Simulation summary

- SrSnP, (001) slab, about 9 Å thick, orientation given in the ordered crystal's axes, with silicon in place of the outermost tin: PBEsol E_vac − E_F 4.81 eV
- ScInAl2O6 (R3), neutral point defect V(Sc), 40 atoms per supercell: PBEsol average outward displacement of the defect's nearest neighbors 0.195 Å, largest displacement of a host atom 0.237 Å
- Ga4TeSeS2, ultrathin sheet: PBEsol (remark: doubtful) EA 4.19 eV
- ordered MoSe1.5Te0.5 (Pmm2), neutral point defect V(Se) (site 3 of 3), 24-atom cell, chemical potentials of the pure elements: PET-OMat-S+D3(BJ) (machine-learned potential) ΔE_f 3.40 eV
- Al3PSb2 (Cm), neutral point defect V(Sb), 30 atoms per supercell: r²SCAN average outward displacement of the defect's nearest neighbors -0.232 Å, largest displacement of a host atom 0.677 Å
- ZrIn3N4 (Pm-3m): PBE (remark: doubtful) density of states N(E) averaged over approximately E_F ± 0.4 eV 0.259 states/eV per atom
- Ni3Fe (I4/mmm), point defect Ga(Fe), sublattice concentration 1/8: PBE lattice parameter along the a axis 3.546 Å, lattice parameter c 7.098 Å, average distance from the dopant site to its 12 nearest neighbors 2.531 Å, ΔV/V (per-atom volumes) 0.397 %
- tetragonal WSi2 (I4/mmm), Ni substituting for Si, under -3.6% of biaxial strain in the (001) plane, 5.56% Ni: PBEsol lattice parameter along the a axis 3.089 Å, lattice parameter c 8.025 Å, average distance from the dopant site to its 10 nearest neighbors 2.551 Å, ΔV/V (per-atom volumes) 1.056 %
- SnS2, point defect P(S) in a sheet, sublattice concentration 1/24: HSE06 calculated energy gap between occupied and unoccupied states 1.244 eV, net spin magnetisation per cell 1 μB, maximum spin magnetic moment on a single atom 0.322 μB
- CdSb (Pbca): PET-OMAD-S+D3(BJ) (machine-learned potential) V/N 27.0 Å³/atom; vs lab value: volume 28.46 Å³/atom (diffraction)
- InGaAl2O6 (P1): r²SCAN m_e* 0.32 mₑ
- GeSiN2O(001) slab (P21), thickness t = 9.6 Å: HSE06@PBE IP 7.44 eV
- Ni2Pt2GeSi3 (Pm): SevenNet-0 (machine-learned potential) V/N 14.1 Å³/atom
- Zr4Nb2C3N3 (Pm): r²SCAN+rVV10 calculated E_gap 0.00 eV
- ordered InSe0.5S0.5 (Cm), neutral point defect V(In) (site 1 of 6), 36 atoms per supercell: PBE+D3(BJ) average outward displacement of the defect's nearest neighbors -0.415 Å, largest displacement of a host atom 1.513 Å
- CdHgSSe (P3m1): LDA V/N 25.9 Å³/atom
- In2GaAlO6 (R3), neutral point defect V(Ga), 40 atoms per supercell: PBE average outward displacement of the defect's nearest neighbors 0.187 Å, largest displacement of a host atom 0.310 Å
- hexagonal diamond Si (P63/mmc), (11-20) surface, 11.4 Å film, hydrogen-capped: PBE calculated E_gap 1.13 eV; vs lab value: bulk Si (4-layer polytype, P63/mmc): band gap 1.2 eV (optical transmission)
- TiCoGe (P31m), neutral point defect B(i), 27 atoms per supercell: PBE largest displacement of a host atom 0.270 Å
- hexagonal BaCl2: PBEsol formation energy per atom -2.63 eV per atom; vs lab value: BaCl2 (Pnma): formation enthalpy -860.1 kJ/mol, or -2.971 eV/atom (298.15 K)
- ZnSe (I-4m2), point defect I(Se), -1% (001) epitaxial strain, dopant fraction 1/16: PBE lattice parameter along the a axis 4.012 Å, lattice parameter c 5.938 Å, average distance from the dopant site to its 4 nearest neighbors 2.829 Å, ΔV/V (per-atom volumes) 2.620 %
- Al3SbP2 (Cc), neutral point defect V(P) (site 2 of 2), 36 atoms per supercell: mBJ net spin magnetisation per cell 1 μB, maximum spin magnetic moment on a single atom 0.064 μB
- OsSbSe(001) slab (P21/c), thickness t = 8.9 Å: SCAN (remark: doubtful: it includes the strain energy of another functional's geometry) specific surface energy 1.30 J/m^2
- Al2O3 (R3m), point defect Ge(Al) (5-fold site), sublattice concentration 1/14: LDA (remark: doubtful: it includes the strain energy of another functional's geometry) substitutional energy 6.81 eV
- TiCo (Pm-3m), (110) surface, 12.5 Å film: MEAM (force field) specific surface energy 2.76 J/m^2
- ScInGaN3(11-20) slab (P3m1), thickness t = 9.5 Å: PBEsol specific surface energy 1.95 J/m^2
- TiSiO4 (Pnc2), neutral point defect V(Ti), 24 atoms per supercell: WC net spin magnetisation per cell 4 μB, maximum spin magnetic moment on a single atom 0.662 μB
- PdNiSi2 (P21/m): rev-vdW-DF2 (remark: doubtful: it includes the strain energy of another functional's geometry) formation energy per atom -0.49 eV per atom
- PtCu5(100) slab (C2/m), thickness t = 5.2 Å: AM05 E_vac − E_F 4.36 eV
- LiAg3Se2 (C2/m): PBEsol average distance from Li to its 18 nearest neighbors 3.553 Å
- Ta3Ti2C5 (C2/m), point defect Nb(Ta) (site 1 of 2), x_Nb = 16.7%: r²SCAN+rVV10 density of states N(E) averaged over approximately E_F ± 0.4 eV 0.287 states/eV per atom
- Sr3P4(010) slab (Fdd2), thickness t = 12.9 Å: HSE06@PBE IP 3.60 eV